Ga2AlAs3 (P3m1, no. 156) by MACE-MPA-0+D3(BJ) (machine-learned potential) => shear modulus (Hill average) 36.40 GPa, Young's modulus (Hill average) 94.70 GPa, elastic constant C11 138.1 GPa, elastic constant C12 56.36 GPa, elastic constant C13 45.24 GPa, elastic constant C33 143.4 GPa
Ba6SnSiO10 (I-42m, no. 121) by rigid-ion Morse (force field) => shear modulus (Hill average) 31.97 GPa, Young's modulus (Hill average) 80.73 GPa, elastic constant C11 87.67 GPa, elastic constant C12 31.45 GPa, elastic constant C13 44.27 GPa, elastic constant C33 98.52 GPa
ZrSiO4 (Cmmm) by rigid-ion Morse (force field) (remark: doubtful: it relaxed to a cell whose proportions differ from the given one's by over 8%) => shear modulus (Hill average) 117.4 GPa, Young's modulus (Hill average) 309.8 GPa [lab value: ZrSiO4 (I41/amd): shear modulus = 109.3 GPa (single crystal, 295 K, Voigt-Reuss-Hill average of measured adiabatic elastic constants); ZrSiO4 (zircon, I41/amd): Young's modulus = 230 GPa (298 K, approximate)]
Na4Ca2CS2 (P4/mmm, no. 123) by PET-OMat-S (machine-learned potential) => shear modulus (Hill average) 14.85 GPa, Young's modulus (Hill average) 37.95 GPa, elastic constant C11 69.38 GPa, elastic constant C12 24.28 GPa, elastic constant C13 15.09 GPa, elastic constant C33 31.73 GPa